## Ni₉Ga₃C in P4/mmm, no. 123, -0.75% isotropic strain within the (001) plane
PBE results
atomic volume: 11.2 Å^3/atom

## SrO2 in Fm-3m, at 4 GPa
PET-OMat-S (machine-learned potential) results
atomic volume: 16.4 Å^3/atom
observed: SrO2 (I4/mmm) at ambient pressure: volume 13.76 Å³/atom (diffraction)

## ordered ZnSe₀.₅Te₀.₅ in P3m1, no. 156
LAK results
atomic volume: 26.9 Å^3/atom

## ordered PtGe₀.₃₇₅Si₀.₆₂₅ in Pm, no. 6, -0.5% isotropic strain within the (001) plane
PBEsol results
atomic volume: 15.3 Å^3/atom